First-principles data

## CoO6TiY2 (R-3, #148)
r2SCAN-L results
remark: doubtful: it includes the strain energy of another functional's geometry
formation energy: -3.00 eV per atom

## HgPb4Se5 (I4/mmm, #139)
OFR2 results
remark: doubtful: it includes the strain energy of another functional's geometry
formation energy: -0.51 eV per atom

## LaMnSn2Ti (I-4m2, #119)
DFT (r2SCAN) results
remark: doubtful
formation energy: -0.50 eV per atom

## Heusler Co2MnSi (Fm-3m, #225)
hybrid DFT (HSE06) results
remark: doubtful: it includes the strain energy of another functional's geometry
formation energy: -0.41 eV per atom
experiment: formation enthalpy -169.6 kJ/mol (powder, 298 K, high-temperature direct synthesis calorimetry)

## VTi2NbO8 (Cmm2)
DFT (PBEsol) results
formation energy: -2.87 eV per atom

## FeMn4Pd4Pt (P4mm, #99)
DFT (r2SCAN) results
remark: not the ground state
formation energy: -0.38 eV per atom

## As4Cd2InV (I-4, #82)
TM results
remark: doubtful: it includes the strain energy of another functional's geometry
formation energy: 0.06 eV per atom

## CInNbTa (P-3m1, #164)
DFT (LDA) results
remark: doubtful: it includes the strain energy of another functional's geometry
formation energy: -0.51 eV per atom

## CuNb4RhW2 (R-3m, #166)
hybrid DFT (HSE06) results
formation energy: -0.04 eV per atom

## MoN2Ta (P-6m2, #187)
PET-OMat-S (machine-learned potential) results
formation energy: -0.77 eV per atom

## Co2FeHf3 (P-3m1, #164)
DFT (PBEsol) results
formation energy: -0.40 eV per atom

## CeCuOP (R-3m, #166)
MACE-MPA-0 (machine-learned potential) results
formation energy: -1.87 eV per atom